First-principles data

formula	symmetry	system	theory	remark	result	expt.
Lu4IrAuAg2	R-3m	-	PBE+SOC	-	theoretical band gap 0.00 eV	-
ScInN2	R-3m	-2.4% biaxial strain in the (0001) plane	PET-OMat-S (machine-learned potential)	-	energy relative to the unstrained cell 18.23 meV/atom; mean in-plane stress, positive in tension -10.27 GPa	-
PbAl2TiO6	P4/mmm	-	MACE-MPA-0 (machine-learned potential)	-	shear modulus (Hill average) 84.57 GPa; Young's modulus (Hill average) 217.4 GPa; elastic constant C11 274.5 GPa; elastic constant C12 144.8 GPa; elastic constant C13 105.7 GPa; elastic constant C33 264.5 GPa	-
Pb2AlNbO6	P4/mmm	-	LDA	doubtful	electron effective mass 0.40 electron masses	-
PbAl2ZrO6	Imm2	-	PBEsol	-	theoretical smallest direct gap 3.104 eV	-
wurtzite ZnO	P63mc	+3% uniaxial strain along [0001]	PBEsol	-	volume 11.9 Å³ per atom	unstrained ZnO (P63mc): volume 11.90 Å³/atom (293 K, diffraction)
AlB2-type chromium diboride	-	at a pressure of 4 GPa	AM05	-	density of states within about 0.2 eV of the Fermi level 0.764 states/eV per atom; mean Fermi velocity 3.019 10⁵ m/s; spin polarisation near the Fermi level 24.43 %; largest spin moment on one atom 0.188 μB	CrB2 (hexagonal C32 (AlB2-type), P6/mmm) at ambient pressure: ordered moment 0.5 μB (single crystal, for Cr, neutron scattering)
Al2GaP3	Cc	(001) in-plane biaxial strain of -1.5%	PET-MAD-S 1.6 (machine-learned potential)	-	volume 20.0 Å³ per atom	-
SrHg	Pm-3m	-	PBEsol	-	density of states within about 0.2 eV of the Fermi level 0.639 states/eV per atom; mean Fermi velocity 6.293 10⁵ m/s; Drude plasma energy (mean over directions) 5.167 eV; resistivity times mean free path, ρλ (mean over directions) 14.55 10⁻¹⁶ Ω m²	-
wurtzite zinc sulfide	-	-	PBE	-	volume 20.3 Å³ per atom	volume 19.81 Å³/atom (diffraction)
Sb2S3 (antimony trisulfide)	R-3m	-	rev-vdW-DF2	-	bulk modulus 41 GPa	Sb2S3 (Pnma): bulk modulus 26.9 GPa (pressure-volume equation of state)
CoPd2Ni	Cm	-	EAM (force field)	-	bulk modulus 173 GPa	-
CuPt-ordered In0.5Ga0.5Sb	-	at a pressure of 2 GPa	r²SCAN	-	volume 30.8 Å³ per atom	-
AlCu	Pm-3m	at a pressure of 6 GPa	EAM (force field)	-	volume 11.2 Å³ per atom	AlCu (C2/m) at ambient pressure: volume 14.03 Å³/atom (diffraction)
PdTe2 (palladium ditelluride)	-	2D sheet, under an in-plane biaxial strain of -2%	MACE-MPA-0 (machine-learned potential)	-	lowest optical phonon at the zone centre (negative if imaginary) 47.79 cm⁻¹	-
ScGa2AlO6	R3	-	WC	-	electron effective mass 0.37 electron masses	-